First-principles data

Ag2SbAlTe4 [C2]
functional: HLE16
remark: doubtful
reciprocal of the direction-averaged inverse hole effective mass: 0.756 m_e

C4H12Cl2PtS2 [P21/c], pressurized to 1 GPa
functional: ωB97X
computed smallest valence-to-conduction band gap at the same k-point: 9.251 eV

In3AlAs4 [P1]
functional: r²SCAN
cell length a: 4.229 Å
cell parameter along the b axis: 7.328 Å
cell parameter along the c axis: 8.140 Å
mass density: 5.166 g/cm³
⟨d_NN⟩: 2.550 Å

Mg4Sn3GeAs8 [P1]
functional: GGA-PBEsol
m_e*: 0.06 m_e

AgFe2GaTe4 [C2]
functional: HSE
largest on-site spin moment: 3.524 μ_B

In3GaPAs3 [P3m1], ε_biax = +1.5% in the (0001) plane, all other strains zero
functional: rMS-RPBEl
total energy per atom referenced to zero strain: 5.043 meV/atom
⟨σ_∥⟩ (tension positive): 1.875 GPa

wurtzite-stannite Cu2ZnSiSe4
functional: r²SCAN
formation energy: -0.49 eV/atom

Cd2HgBeTe4 [Cm]
functional: HSE
formation energy: -0.44 eV/atom

Y2CuAl [P4/mmm]
functional: GGA-PBEsol
lowest Γ-point phonon frequency excluding acoustic modes (imaginary reported as negative): 110.3 1/cm

GaSe [P63/mmc]
functional: r²SCAN+D3(BJ)
electronic DOS in a window of about ±0.2 eV centered on the Fermi energy: 0.344 states/eV per atom
⟨v_F⟩: 7.320 10⁵ m/s
relative energy E_rel (reference: I4/mmm structure): 120.3 meV/atom

Mo5Cr [C2/m]
functional: r²SCAN
electronic DOS in a window of about ±0.2 eV centered on the Fermi energy: 0.580 states/eV per atom

Mn2Au5 [C2/m], ↑↓↑↓ spin stacking of (010) planes
functional: GGA-PBEsol
electronic DOS in a window of about ±0.4 eV centered on the Fermi energy: 0.493 states/eV per atom
largest on-site spin moment: 3.863 μ_B
energy relative to the FM-initialized state: 111.6 meV per Mn atom

L12 Ni3Ge [Pm-3m], at the lattice parameters of Mn3Ge
functional: GGA-PBEsol
compression modulus: 163 GPa

CoPt2 [I41/amd], treated as non-magnetic
functional: r²SCAN
remark: doubtful: two programs disagree under PBEsol
total energy with respect to the ferromagnetically initialised solution: 869.0 meV per Co atom

VMoTaO6 [P42nm]
functional: r²SCAN
remark: not the ground state; doubtful
electronic DOS in a window of about ±0.4 eV centered on the Fermi energy: 0.394 states/eV per atom

TaPt6Ga [P4/mmm]
functional: PET-OMat-S (machine-learned potential)
remark: without LO-TO splitting
top zone-centre optical mode: 174 1/cm

Co2Cu7Sn3 [P3m1]
functional: PBEsol+DMFT
computed band gap: 0.00 eV

TiMoCo6 [P4/mmm], ordered P4/mmm structure with 67% unlike-atom pairs
functional: SevenNet-0 (machine-learned potential)
average volume per atom: 11.6 Å3/atom

MgHg2Zn3Se6 [Cm]
functional: GGA-PBEsol
mass density: 6.066 g/cm³
⟨d_NN⟩: 2.495 Å
cell length a: 21.61 Å
cell parameter along the b axis: 4.116 Å
cell parameter along the c axis: 6.743 Å
conventional-cell β: 90.22 °

Ti3N2 [R-3c]
functional: GGA-PBEsol
electronic DOS in a window of about ±0.2 eV centered on the Fermi energy: 0.422 states/eV per atom

Ge [Im-3m]
functional: MACE-MPA-0 (machine-learned potential)
average volume per atom: 19.6 Å3/atom
lab value: Ge (Fd-3m): volume = 22.64 Å³/atom (298 K, diffraction)

Ti6PtAl2 [P-62m]
functional: MACE-MPA-0 (machine-learned potential)
lowest Γ-point phonon frequency excluding acoustic modes (imaginary reported as negative): 96.95 1/cm

ScSiGeTaO8 [I-4m2], +1.6% biaxial strain parallel to (001)
functional: PET-MAD-S 1.6 (machine-learned potential)
average volume per atom: 11.0 Å3/atom

V3CP [Cmcm], +1% biaxial strain in the (001) plane
functional: GGA-PBEsol
average volume per atom: 11.2 Å3/atom

KLiMnO2 [C2/m], ↑↓↑↓ spin stacking of (010) planes
functional: HSE
largest on-site spin moment: 4.175 μ_B
energy relative to the FM-initialized state: -0.80 meV per Mn atom

cadmium dolomite (MgCdC2O6), ε_[11-20] = -3%, uniaxial
functional: HSE06+BSE
E_b (lowest direct exciton): 1.984 eV
E_X (lowest bright state): 5.627 eV
real part of the complex refractive index at 589 nm with excitonic effects: 1.809

CoOF [P41212]
functional: HSE
remark: not the ground state
total magnetic moment per atom: 0.67 μ_B/atom

YAlO3 [R-3c]
functional: AM05
formation energy: -3.46 eV/atom
lab value: YAlO3 (perovskite, Pnma): formation enthalpy = -1813.4 kJ/mol (298 K)

Hf3MoC4 [I4/mmm]
functional: HISS
electronic DOS in a window of about ±0.2 eV centered on the Fermi energy: 0.260 states/eV per atom

SiGe5O12 [Cm], pressurized to 3 GPa
functional: r²SCAN
longest O bond length in the first coordination shell: 1.764 Å
change in cell volume: -7.280 %

BaCdBiF [P4/nmm]
functional: vdW-DF-C09
formation energy: -1.89 eV/atom

ZrVSb [I4/mmm]
functional: GGA-PBEsol
second-order elastic constant C33: 236.1 GPa
second-order elastic constant C44: 40.93 GPa
Poisson's ratio ν_H in the Hill approximation: 0.337
polycrystalline longitudinal elastic wave velocity v_l: 5.164 km s⁻¹
isotropic aggregate V_S: 2.562 km s⁻¹
Debye temperature from elastic constants: 321.0 K